DFT results

| formula | space group | system | theory | remark | volume [Å3/atom] | observed |
|---|---|---|---|---|---|---|
| Ag3AsO4 | P-43n | - | DFT (r2SCAN) | - | 14 | volume 14.31 Å³/atom (diffraction) |
| orthorhombic Sc$_2$LaSi$_4$ | No. 71 | -1.5% biaxial strain in the (001) plane | DFT-PBEsol | - | 19 | - |
| orthorhombic Ta$_5$Zr$_3$N$_8$ | No. 38 | - | r²SCAN+SOC | - | 11 | - |
| tetragonal Ga$_2$Co$_4$TaMg | No. 123 | - | SevenNet-0 (machine-learned potential) | - | 13 | - |
| monoclinic ordered CsPbI$_{0.75}$Cl$_{2.25}$ | No. 6 | +2% biaxial strain in the (100) plane | DFT-PBEsol | - | 36 | - |
| tetragonal Ga$_3$Ni$_{12}$Ru | No. 123 | - | MACE-MPA-0 (machine-learned potential) | - | 12 | - |
| trigonal ordered Zr$_{1.5}$Ti$_{0.5}$CIn | No. 156 | - | HISS+SOC | - | 17 | - |
| hexagonal GaW$_3$C$_2$ | No. 194 | at 4 GPa | DFT (r2SCAN) | - | 12 | - |
| trigonal ZrHf$_2$SiC$_4$ | No. 156 | P3m1 order with 40% unlike pairs | SevenNet-0 (machine-learned potential) | - | 15 | - |
| cubic Mo$_5$Ti$_3$ | No. 229 | - | r²SCAN+rVV10 | - | 16 | - |
| tetragonal Ni$_3$Co$_3$IrMo | No. 115 | - | DFT (LDA) | doubtful | 11 | - |
| vacancy-ordered double perovskite Rb2SeBr6 | Fm-3m | - | HSEsol | - | 32 | - |